DFT results

B2 IrGa by GGA-PBEsol -> cell length a 3.021 Å [experiment: a = 3.004 Å (diffraction)]